Calculations on the B2 ruthenium aluminide (110) surface (6.3 Å thick) with GGA-PBE yield a surface energy of 2.23 J/m2.
Calculations on Ga3Al3P2As4 (P3m1) with GFN1-xTB (tight binding) yield a shear modulus (Hill average) of 31.36 GPa, a Young's modulus (Hill average) of 80.29 GPa, an elastic constant C11 of 109.7 GPa, an elastic constant C12 of 45.05 GPa, an elastic constant C13 of 28.28 GPa and an elastic constant C33 of 125.2 GPa.
With r²SCAN, we obtain for Al3InO6 (R3) a calculated widest gap near the Fermi level of 4.506 eV and a calculated gap between filled and empty levels of 4.506 eV.
Calculations on the In3PAsSb (010) surface (Imm2) (10.9 Å thick) with WC yield an electron affinity of 4.04 eV.
Calculations on a neutral O vacancy (site 1 of 4) in Mg3ZnO4 (Pmm2) (under +0.75% of biaxial strain in the (010) plane ({0001} on the underlying hexagonal axes), 32-atom cell, from the pure elements) with GGA-PBEsol yield a defect formation energy of 5.35 eV.
Calculations on Ge substituting for As in Al3PAs2 (Imm2) (1 in 10) with LDA (remark: doubtful: it includes the strain energy of another functional's geometry) yield a substitution energy of 1.98 eV.
Calculations on the (010) surface of Sn2Ge4Se3Te3 (Cm) (6.3 Å film) with r²SCAN yield an ionization energy of 4.81 eV.
With GGA-PBE, we obtain for the (110) surface of LiGe (I41/a) (7.0 Å film) a density of states within about 0.2 eV of the Fermi level of 0.322 states/eV per atom.
With LDA, we obtain for a two-dimensional structure of Ga6TeSe3S2 (Cm) (number of layers: 1) (remark: doubtful) an ionization energy of 6.03 eV.
With GGA-PBEsol, we obtain for Se substituting for As (next to 3 Al and 3 Ga) in GaAl3As4 (C2/m) (under -1.2% of biaxial strain in the (11-20) plane, 6.25% Se) a lattice constant a of 6.411 Å, a lattice constant b of 3.783 Å, a lattice constant c of 11.95 Å, a mean distance from the doped site to its 6 nearest neighbours of 2.712 Å and a change in volume per atom of 0.095 %.
With revPBE, we obtain for W3MoRu2 (Amm2) (remark: doubtful: the average over energy may be far from the value at the Fermi level itself, and can even change the other way) a density of states within about 0.4 eV of the Fermi level of 0.834 states/eV per atom.
With PBE+D3(BJ), we obtain for a neutral vacant arsenic site (site 2 of 6) in InGaAs2 (P1) (24-site supercell, all Δμ = 0 relative to the elemental phases) (remark: doubtful: it includes the strain energy of another functional's geometry) a defect formation energy of 2.36 eV.
Calculations on gallium-site aluminum (next to 2 As and 2 P) in Ga4P3As (P-4m2) (site fraction 1/16) with LDA yield a substitution energy of -0.31 eV.
Calculations on the (110) surface of NaI (Fm-3m) (9.1 Å film) with vdW-DF-cx yield a surface energy of 0.30 J/m2.
Calculations on Al2Ga2AsPSb2 (Pm) with PET-OMat-S (machine-learned potential) yield a volume of 26.1 Å³/atom.
Calculations on the (10-10) surface of wurtzite ZnSe (P63mc) (7.0 Å film) with GGA-PBE yield an electron affinity of 3.89 eV. As measured, ZnSe (cubic, F-43m) has an electron affinity of 4.09 eV.
With GGA-PBEsol, we obtain for a neutral interstitial lithium atom in tetragonal rutile tin dioxide (in the tin-rich limit, using a cell of 24 atoms) a defect formation energy of -1.00 eV.
With HSE06@PBE, we obtain for the indium phosphide (110) surface (8.3 Å thick) an ionization energy of 5.62 eV. Experimentally, it has an ionisation energy of 5.85 eV ((110) face, photoemission).
With PET-OMat-S+D3(BJ) (machine-learned potential), we obtain for sulfur-site bismuth in W2SSe3 (P3m1) (site fraction 1/4) a substitution energy of 2.53 eV.
With GGA-PBEsol, we obtain for oxygen-site nitrogen (site 1 of 4) in BeCu3O4 (P3m1) (6.25% N doping) a lattice constant a of 2.932 Å, a lattice constant c of 10.52 Å, a mean distance from the doped site to its 4 nearest neighbours of 1.778 Å and a change in volume per atom of 0.491 %.
With WC, we obtain for AlInO3 (R3c) a mean electron mass of 0.27 m_e.
Calculations on HfZr2N3 (P-3m1) with SevenNet-0 (machine-learned potential) yield an energy of formation of -1.74 eV/atom.
With GGA-PBEsol, we obtain for the LiCoAs (001) surface (P4/nmm) (12.1 Å thick) (remark: doubtful) a distance between the film's outermost nuclei of 9.948 Å.
With MACE-MPA-0 (machine-learned potential), we obtain for lead-site copper in ScPb2TaO6 (Amm2) (site fraction 1/8) a substitution energy of 2.53 eV.